{"formula": "Sr3IrO6", "sg": "Fm-3m", "case": "on the lattice of Ba3IrO6", "xc": "HSE06", "largest spin moment on one atom [μB]": 1.762}
{"formula": "Bi4Se7S", "sg": "Cm", "xc": "r2SCAN+rVV10", "remark": "doubtful", "mean electron effective mass [electron masses]": 0.24}
{"formula": "MgMnMo2O8", "sg": "P2", "xc": "PBEsol", "net magnetic moment [μB per atom]": 0.4}
{"formula": "WRu3IrSi5", "sg": "P4mm", "xc": "vdW-DF-cx", "density of states within about 0.2 eV of the Fermi level [states/eV per atom]": 0.444}
{"formula": "C4H8Cl2N8Zn", "sg": "P21/c", "xc": "DD-RSH-CAM", "calculated band gap [eV]": 8.0}
{"formula": "MgCd3Zn2Se6", "sg": "Cm", "xc": "r2SCAN", "volume [Å³ per atom]": 26}
{"formula": "In4NAs2Sb", "sg": "R3m", "xc": "PBEsol", "volume [Å³ per atom]": 26}
{"formula": "Mn3Fe2Co2", "sg": "Fmmm", "xc": "r2SCAN", "longest distance from Co to its first shell of neighbours [Å]": 2.981}
{"formula": "Sn4Ge5Si5", "sg": "R3m", "xc": "r2SCAN", "calculated band gap [eV]": 0.0}
{"formula": "Fe3Co3Pt2Ni2", "sg": "Pm", "xc": "optB88-vdW", "net magnetic moment [μB per atom]": 1.5}
{"formula": "HfZr2Ru4Ge4", "sg": "Immm", "xc": "r2SCAN", "formation energy [eV per atom]": -0.6}
{"formula": "C10H22MgN4O16P4", "sg": "P-1", "case": "at 4 GPa", "experiment": "C10H22MgN4O16P4 (P-1) at ambient pressure: volume = 9.42 Å³/atom (294 K, diffraction)", "xc": "PET-OMAD-S+D3(BJ) (machine-learned potential)", "volume [Å³ per atom]": 8}
{"formula": "V3MoCo3Al", "sg": "P-6m2", "xc": "HSE06", "density of states within about 0.2 eV of the Fermi level [states/eV per atom]": 0.586}
{"formula": "BaAgBr6", "sg": "C2/m", "xc": "PBEsol", "formation energy [eV per atom]": -1.0}
{"formula": "BaHgIn", "sg": "P63/mmc", "xc": "PBEsol", "remark": "without LO-TO splitting", "highest zone-center phonon frequency [cm⁻¹]": 133}
{"formula": "AlO", "sg": "Imm2", "case": "-3% biaxial strain in the (010) plane, other dimensions held", "xc": "LAK", "hole mass (harmonic mean over directions) [m_e]": 1.254, "energy relative to the unstrained cell [meV/atom]": 28.34, "mean in-plane stress, positive in tension [GPa]": -10.47}